Ga4AlBN4BiSb in Cm, #8 was studied in PBEsol, where its volume per atom equals 14.7 Å3/atom.
Fe5SiGe2 in I4/mmm, #139 was studied in PBEsol, where its volume per atom equals 10.9 Å3/atom.
When RbNbO3 (P-1) is measured, the volume is 17.27 Å³/atom (diffraction). rubidium niobate (RbNbO3) in R3m, #160 was studied in PBEsol, where its volume per atom equals 13.4 Å3/atom.
Zr2FePtSbAs in Cc, #9 was studied in HSE06, where its volume per atom equals 18.8 Å3/atom.
Within r2SCAN, Ba6Pt2Au in P-31m, #162 is found to have a volume per atom of 47.6 Å3/atom.
Within PET-OMat-S (machine-learned potential), V2MoMn in Pmma, #51 is found to have a volume per atom of 13.2 Å3/atom.
CsAlSe2 in C2/c, #15 was studied in r2SCAN, where its volume per atom equals 34.8 Å3/atom.
HgZn3S2Se2 in Pmm2 was studied in r2SCAN, where its volume per atom equals 22.6 Å3/atom.
Within PBEsol, Mn3Ga4 in R-3m, #166 is found to have a volume per atom of 13.9 Å3/atom.
Within r2SCAN, Ta2Nb2Cr6CoNi in P2/m, #10 (remark: doubtful: the cells may be in different spin or electronic states, so their differences needn't come from the stated change) is found to have a volume per atom of 13.4 Å3/atom.
Within PBEsol, Mo4CoGaSe8 in F-43m is found to have a volume per atom of 19.7 Å3/atom.
Within r2SCAN, BaCaCdAsBi in Cmc21, #36 is found to have a volume per atom of 31.8 Å3/atom.
Within PBEsol, Co3IrAl3Ga in Pmmm, #47 is found to have a volume per atom of 11.9 Å3/atom.
Within PBEsol, Sc8Te5S3Se2 in P1, #1 is found to have a volume per atom of 22.9 Å3/atom.
AuAg5Zn6 in C2/m was studied in r2SCAN, where its volume per atom equals 15.5 Å3/atom.
SrNi2Ga2 in I4/mmm, #139 was studied in SevenNet-0 (machine-learned potential), where its volume per atom equals 18.8 Å3/atom.